Calculated properties

| crystal | symmetry | system | method | remark | calculated band-gap energy [eV] | lab value |
|---|---|---|---|---|---|---|
| LaVMnP2 | I-4m2 | - | DFT (PBEsol) | - | 0.0 | - |
| La4PTe2S | P2/m | - | hybrid DFT (HSE06) | - | 0.0 | - |
| Zr3Ti3Ga2 | P-6m2 | - | hybrid DFT (HSE06) | - | 0.0 | - |
| InAl2B2As5 | P1 | P1 order with 63% unlike pairs | WC | - | 0.6 | - |
| Ba2Cu2AsSbF2 | P4mm | - | LAK | - | 0.0 | - |
| Si8Ge3C3Sn2 | Pm | - | r2SCAN+rVV10 | - | 0.0 | - |
| 4H-tin disulfide | - | - | DFT (LDA) | - | 1.1 | band gap = 2.22 eV (4-layer polytype, optical absorption) |
| HgGaCl4 | P-1 | +1.2% strain applied along the [100] axis | GW (G0W0 from r2SCAN) | - | 5.2 | - |
| Hf3ZrO8 | Amm2 | +1% biaxial strain in the (001) plane | hybrid DFT (HSE06) | - | 5.9 | - |
| AlMo5 | Cmmm | - | hybrid DFT (HSE06) | - | 0.0 | - |
| CH3N3O2S | P-1 | - | DSH | - | 8.1 | - |
| Rh3Ni3Ru2Al8 | P4/mmm | -0.5% biaxial strain in the (001) plane | DFT (LDA) | - | 0.0 | - |
| zinc oxide | P3m1 | (0001) biaxial strain, ε = +2.4% | M08-HX | - | 5.8 | unstrained ZnO (P63mc): band gap = 3.2 eV (300 K) |
| CaLa2CoO6 | R-3 | - | GAM | - | 0.0 | - |
| Pt2Re2Se5Te3 | P3m1 | - | r2SCAN+rVV10 | - | 0.0 | - |
| BaMgCu | P4/nmm | (001) biaxial strain, ε = +2% | HSE12s | - | 0.0 | - |
| Zn3HgS2Se2 | R3m | - | GW (G0W0 from r2SCAN) | - | 1.7 | - |
| Na8Mo2N4SO3 | P1 | - | hybrid DFT (HSE06) | - | 3.5 | - |
| Zn4P6N12S | I-43m | - | evGW0@r2SCAN | - | 6.2 | - |
| TaNbN2 | P-3m1 | (11-20) plane strained biaxially by +1.5%, remaining dimensions unchanged | DFT (r2SCAN) | - | 0.0 | - |
| TaCrGe | P-62m | - | PBEsol+SOC | - | 0.0 | - |
| La3CuTiSe7 | P6_3 | - | hybrid DFT (HSE06) | - | 2.3 | - |
| C34H20F4O2 | P-1 | external pressure of 6 GPa | PBEsol+D3(BJ) | - | 0.9 | - |
| Ga4As3N | Pm-3m | - | hybrid DFT (HSE06) | - | 0.0 | - |
| HfZr7C4P | R3m | - | hybrid DFT (HSE06) | - | 0.0 | - |
| Na2ZnSnCl6 | R3 | - | evGW0@r2SCAN | - | 4.9 | - |
| uranium nitride bromide | P4/nmm | - | HSE06+D3(BJ) | doubtful | 0.7 | - |
| CoAl6 | R-3m | ferromagnetic (11-20) sheets with alternating magnetization | DFT (PBEsol) | - | 0.0 | - |
| Ni2Pd4Au3In3 | P3m1 | keeping the Ni2Pd4Cu3In3 lattice | DFT (PBEsol) | - | 0.0 | - |
| Nb4CrMoB4 | P4/m | on the lattice of Nb4CrFeB4 | SCAN+rVV10 | - | 0.0 | - |
| As2SO2 | P1 | ordered P1 structure with 67% unlike-atom pairs | GW (G0W0 from HSE06) | - | 5.0 | - |
| C2H12Al2N2 | P21/c | - | HSE06+D3(BJ) | - | 5.8 | - |